First-principles data

| crystal | space group | system | theory | remark | vacuum work function [eV] | measured |
|---|---|---|---|---|---|---|
| Pt1 Se1 Te1 (11-20) surface | P3m1 | 7.8 Å slab | GGA-PBE | - | 5.0 | - |
| fcc Cu (311) surface | - | 17.0 Å slab | GGA-PBE | - | 4.3 | work function 4.42 eV ((311) face) |
| Sb2Se3 | - | I substituting for Se (site 1 of 3) in a sheet, 8.33% I | DFT-LDA | doubtful | 4.6 | - |
| Ag2 Al2 Cu1 (010) surface | Immm | 5.9 Å slab | r²SCAN | - | 4.3 | - |